Simulation summary

PW91 predicts that CoNi2Si6 (100) (I4/mmm) (3.8 Å thick film) has a calculated band gap of 0.00 eV. HSE06+D3(BJ) gives the (10-10) surface of wurtzite CdSe (P63mc) (15.2 Å film) a calculated band gap of 1.88 eV. Measurements on bulk CdSe (hexagonal, P63mc) find a band gap of 1.75 eV. DFT-PBE predicts that the (11-20) surface of InGaBi2 (R-3m) (4.3 Å film) has a calculated band gap of 0.00 eV. PW91 gives BiP (11-20) (R3m) (8.1 Å thick film) a calculated band gap of 0.00 eV. vdW-DF-cx predicts that Mg3P2 (11-20) (P-3m1) (6.2 Å thick film) has a calculated band gap of 0.75 eV. Experiment gives bulk Mg3P2 (Ia-3) a band gap of 1.6 eV (approximate value). hybrid DFT (HSE06) predicts that a sheet of ordered TiMoTe0.5Se3.5 (remark: doubtful: the gap is so narrow that the bands may be crossed or inverted) has a calculated band gap of 0.14 eV. rVV10 predicts that 2H-NbS2 (P63/mmc) has a calculated band gap of 0.00 eV. In the lab, it shows a band gap of 0 eV (2H, a metal, no gap). RPBE gives CaAl2Si2 (P-3m1) a calculated band gap of 0.00 eV. Measurements on CaAl2Si2 (P-3m1) find a band gap of 0 eV (CaAl2Si2 type, a metal, no gap). DFT-PBEsol gives ordered In0.25Al0.75N (11-20) (P3m1) (6.4 Å thick film) a calculated band gap of 1.50 eV. DFT (LDA) predicts that a sheet of InTe (R3m) (3 layers) has a calculated band gap of 0.56 eV. Measurements on InTe (P63/mmc) find a band gap of 2.1 eV (film, 1 layer, scanning tunnelling spectroscopy). r2SCAN+D3(BJ) predicts that Hf2Pd (I4/mmm) has a calculated band gap of 0.00 eV. DFT (LDA) predicts that a (0001) film of Si3N4 (around 7 Å in thickness) has a calculated band gap of 1.83 eV. PBE0@PBE predicts that ordered Sn0.5Si0.5O2 (010) (Cmmm) (9.7 Å thick film) has a calculated band gap of 3.93 eV. PBE0@PBE predicts that δ-ZnCl2 (100) (6.4 Å thick film) has a calculated band gap of 6.70 eV. DFT-PBEsol gives ordered Mg0.5Zn0.5O (P4/mmm) a calculated band gap of 1.52 eV. Measurements on Mg0.5Zn0.5O (alloy) find a band gap of 4.5 eV (film). PBE+U predicts that TiV2NbO8 (Pmmm) has a calculated band gap of 0.00 eV. DFT (r2SCAN) predicts that CaIrO3 (Cmcm) has a calculated band gap of 0.00 eV. When it is measured, the band gap is 0.34 eV (post-perovskite, resistivity). DFT-PBE gives FeCoAl2 (Fm-3m) a calculated band gap of 0.00 eV. HSE06@PBE predicts that a (001) slab of clausthalite (PbSe) (15.3 Å thick film) has a calculated band gap of 0.96 eV. When bulk PbSe (Fm-3m) is measured, the band gap is 0.27 eV (approximate). mBJ predicts that ordered Cd0.5Hg0.5S0.125Se0.125Te0.75 (Pmm2) has a calculated band gap of 0.69 eV. DFT-PBEsol predicts that Zr2TiNbN4 (C2/m) has a calculated band gap of 0.00 eV. HSE06@PBE gives LaY2AlO6 (Cmc21) a calculated band gap of 6.21 eV. PBE+D3(BJ) gives α-quartz SiO2 (0001) (P3221) (7.3 Å thick film) a calculated band gap of 3.62 eV. As measured, bulk SiO2 (quartz, P3121) has a band gap of 9.0 eV (approximate). DFT-PBEsol gives MnVC2 (P-6m2) a calculated band gap of 0.00 eV. PBEsol+D3(BJ)-ATM predicts that B3 AlAs (110) (10.1 Å thick film) has a calculated band gap of 0.64 eV. In the lab, bulk AlAs (F-43m) shows a band gap of 2.16 eV (298 K). DFT-PBE gives the (100) surface of TiPtSi2 (Pmn21) (6.0 Å film) a calculated band gap of 0.00 eV. DFT-PBEsol gives CdSnPbCl6 (P312) a calculated band gap of 1.65 eV. DFT-PBEsol gives TaMoCN (P-6m2) a calculated band gap of 0.00 eV. SCAN gives Si2CGe (P-4m2) a calculated band gap of 0.00 eV. PBE+rVV10L gives NaLaO2 (I41/amd) a calculated band gap of 3.01 eV. PW91 gives Pt4Pd (C2/m) a calculated band gap of 0.00 eV. hybrid DFT (HSE06) gives the (0001) surface of alpha-quartz GeO2 (P3121) (5.7 Å film) a calculated band gap of 3.52 eV. Experimentally, bulk GeO2 (hexagonal, quartz type, P3121) has a band gap of 6.6 eV.